Computed values

[HSE06@PBE] tetragonal ordered W0.5Mo0.5O3 [P4cc], under biaxial strain of +0.5% in the (001) plane: calculated smallest direct gap = 2.416 eV
[HSE06@PBE] ZnHgBr4, sheet, +3.6% biaxial strain in its plane: calculated smallest direct gap = 3.192 eV
[PBE0] rhombohedral ordered Mg0.2Zn0.8S [R3m]: calculated smallest direct gap = 4.031 eV
[PBE] monoclinic Pb2Se2VO8Cl [P21], at a pressure of 4 GPa: calculated smallest direct gap = 1.222 eV
[PBEsol+D3(BJ)+U] stannite Cu2ZnGeS4: calculated smallest direct gap = 1.165 eV; vs experimental value: band gap 2.25 eV (stannite, 300 K, direct)
[HSE06@PBE] InGa3N4 [Pm]: calculated smallest direct gap = 1.897 eV; vs experimental value: In0.25Ga0.75N (alloy, wurtzite, P63mc): band gap 2.71 eV (film, spectroscopic ellipsometry)
[PBEsol0] rhombohedral Bi2S3 [R-3m], (0001)-plane biaxial strain: +1.5%, cell clamped out of plane: calculated smallest direct gap = 1.926 eV; vs experimental value: Bi2S3 (Pnma): smallest direct gap 1.7 eV (electrodeposited film)
[r2SCAN] tetragonal LaNbO4 [P-4m2]: calculated smallest direct gap = 2.417 eV; vs experimental value: LaNbO4 (monoclinic fergusonite, C2/c): band gap 4.35 eV (powder, UV-vis diffuse reflectance)
[HSE06@PBE] orthorhombic ordered Si0.25Ge0.75O2 [Immm], (001)-plane biaxial strain: -3%, cell clamped out of plane: calculated smallest direct gap = 4.711 eV
[HSE06@PBE] cubic Cs4ZnCl6 [Im-3m]: calculated smallest direct gap = 5.351 eV
[PBE] Rb2Te [P63/mmc], at 6 GPa: calculated smallest direct gap = 2.248 eV
[LAK] monoclinic CdAl2Se2Te2 [C2]: calculated smallest direct gap = 2.352 eV
[HSE06@PBE] wurtzite MgSe [P63mc]: calculated smallest direct gap = 3.565 eV; vs experimental value: MgSe (zinc blende, F-43m): band gap 4.05 eV (300 K)
[HSE06@PBE] trigonal LaAgZnAs2 [P3m1], strained +1.8% in shear between [1-100] and [0001]: calculated smallest direct gap = 0.699 eV
[PBE+D3(BJ)] rhombohedral Sb3AsSe3 [R3m]: calculated smallest direct gap = 1.149 eV
[r²SCANh] trigonal In6SbAs5 [P3m1], under uniaxial strain of -1% in the [0001] direction (remark: doubtful: the run may have ended in a false, metastable or unconverged electronic or spin state): calculated smallest direct gap = 0.268 eV